Calculated properties

According to r2SCAN meta-GGA, Zr5Te6 in P-3m1 has a bulk modulus of 74 GPa. According to r2SCAN meta-GGA, MoNiB₂ in Pnma, No. 62 has a bulk modulus of 277 GPa. At the r2SCAN meta-GGA level, Sr(N₃)₂ (strontium diazide) in Fddd, No. 70 shows a bulk modulus of 42 GPa. In experiments on it, the bulk modulus is 49.1 GPa. At the r2SCAN meta-GGA level, Ca₂PrRh in Cmcm, No. 63 shows a bulk modulus of 30 GPa. According to r2SCAN+U, Li2Co(CO3)2 in P21/c has a bulk modulus of 70 GPa. At the r2SCAN+rVV10 level, Y2Ni12P7 in P-6 shows a bulk modulus of 191 GPa. According to r2SCAN meta-GGA, Sc₂InS in R3̄m, No. 166 has a bulk modulus of 81 GPa. At the r2SCAN+D4 level, ScAsS3 in P21/m shows a bulk modulus of 34 GPa. At the r2SCAN meta-GGA level, cuprite dicopper oxide shows a bulk modulus of 127 GPa. As measured, it has a bulk modulus of 111.96 GPa (298 K, adiabatic). At the r2SCAN meta-GGA level, Mn₂CrI₄Br₂ in C2/m, No. 12 shows a bulk modulus of 12 GPa. At the r2SCAN+rVV10 level, Y₅AuSe₄ in I4/m, No. 87 shows a bulk modulus of 79 GPa. According to r2SCAN meta-GGA, MgVO₃ in Cmcm, No. 63 has a bulk modulus of 120 GPa. According to r2SCAN meta-GGA, CrGa₂ in C2/c, No. 15 has a bulk modulus of 80 GPa. At the r2SCAN+rVV10 level, Sc₁₁Rh₄In₉ in Cmmm, No. 65 shows a bulk modulus of 90 GPa. According to r2SCAN+rVV10, ordered Mg₀.₂₅Cd₀.₇₅Te in P4̄3m, No. 215 has a bulk modulus of 42 GPa. According to r2SCAN meta-GGA, TiTaOs2 in Fm-3m has a bulk modulus of 286 GPa. At the r2SCAN meta-GGA level, Mn₂Pd₉Sb in P4/mmm, No. 123 shows a bulk modulus of 162 GPa. At the r2SCAN+rVV10 level, La₁₁Ni₄Zn₉ in Cmmm, No. 65 shows a bulk modulus of 50 GPa. At the r2SCAN+rVV10 level, BaSrHfZrO₆ in F4̄3m, No. 216 shows a bulk modulus of 169 GPa. At the r2SCAN meta-GGA level, Hf4InC2 in Cmcm shows a bulk modulus of 165 GPa. According to r2SCAN meta-GGA, Ho₂IrCu in P2₁/m, No. 11 has a bulk modulus of 95 GPa. According to DFT (PBEsol), RbW₂O₆ in Fd3̄m, No. 227 has a bulk modulus of 126 GPa. At the DFT (PBEsol) level, C54 titanium disilicide in Fddd, No. 70 shows a bulk modulus of 154 GPa. Experimentally, it has a bulk modulus of 148.9 GPa (single crystal, Hill average of Nakamura's measured elastic constants). According to r2SCAN meta-GGA, Sr₂F₅ in Ibam, No. 72 has a bulk modulus of 75 GPa. According to r2SCAN+rVV10, Ba₂AuBi in Fm3̄m, No. 225 has a bulk modulus of 35 GPa. According to r2SCAN meta-GGA, Sc₂Sn₂O₇ in P2₁/c, No. 14 has a bulk modulus of 120 GPa. At the r2SCAN meta-GGA level, Pd₈Ge₂Si in C2/m, No. 12 shows a bulk modulus of 166 GPa. At the r2SCAN meta-GGA level, BaY₃F₁₁ in P1̄, No. 2 shows a bulk modulus of 79 GPa. According to r2SCAN meta-GGA, LaAu₂Al₃ in P6/mmm, No. 191 has a bulk modulus of 107 GPa. At the r2SCAN+rVV10 level, AgBSe₂ in C2, No. 5 shows a bulk modulus of 76 GPa. At the r2SCAN+rVV10 level, K₂Bi₈Se₁₃ in C2/m, No. 12 shows a bulk modulus of 34 GPa. According to r2SCAN meta-GGA, Hf₃Ga₃C in Fd3̄m, No. 227 has a bulk modulus of 139 GPa.